DFT results

Q: What does r2SCAN give for Pd₂PtTl₃ (Cccm, #66)?
A: The ρ(300 K) is 24.5 μΩ·cm.

Q: What does PBEsol give for NaAg₂Sb (Cmcm, #63)?
A: The ρ(300 K) is 33.6 μΩ·cm.

Q: What does PBEsol give for CaCu₂Si₂ (I4/mmm, #139)?
A: The ρ(300 K) is 8.4 μΩ·cm.

Task: estimate the r2SCAN result for Mg₂In (P6̄2m, #189).
Answer: ρ(300 K) 13.2 μΩ·cm

Task: estimate the r2SCAN result for NaHg₃ (Pm3̄m, #221).
Answer: ρ(300 K) 22.8 μΩ·cm

Task: estimate the r2SCAN result for MgRh₄Al₃ (P4/mmm, #123).
Answer: ρ(300 K) 2.9 μΩ·cm

Q: What does r2SCAN give for Na₂PtH₂ (Immm, #71)?
A: The ρ(300 K) is 35.6 μΩ·cm.

Task: estimate the r2SCAN result for YCd₃ (Fm3̄m, #225).
Answer: ρ(300 K) 14.4 μΩ·cm

Q: What does PBEsol give for In₃Te₄ (R3̄m, #166)?
A: The ρ(300 K) is 50.3 μΩ·cm.

Task: estimate the r2SCAN result for LiPt3Zn2H (P4/mmm).
Answer: ρ(300 K) 4.2 μΩ·cm

Task: estimate the PBEsol result for La₃CuAl₃Ge₂ (P6̄2m, #189).
Answer: ρ(300 K) 88.1 μΩ·cm

Task: estimate the r2SCAN result for LaReSi (P4/nmm, #129).
Answer: ρ(300 K) 68.9 μΩ·cm

Experiment gives RhGe (P213) a resistivity of 150 μΩ cm (300 K).
Q: What does PBEsol give for B20-type RhGe?
A: The ρ(300 K) is 65.5 μΩ·cm.

Q: What does r2SCAN give for LaPdCd (P6̄2m, #189)?
A: The ρ(300 K) is 52.2 μΩ·cm.

Task: estimate the r2SCAN result for ScBe₂C₂ (P3̄m1, #164).
Answer: ρ(300 K) 11.4 μΩ·cm

Task: estimate the r2SCAN result for ScRuTe (F4̄3m, #216).
Answer: ρ(300 K) 40.9 μΩ·cm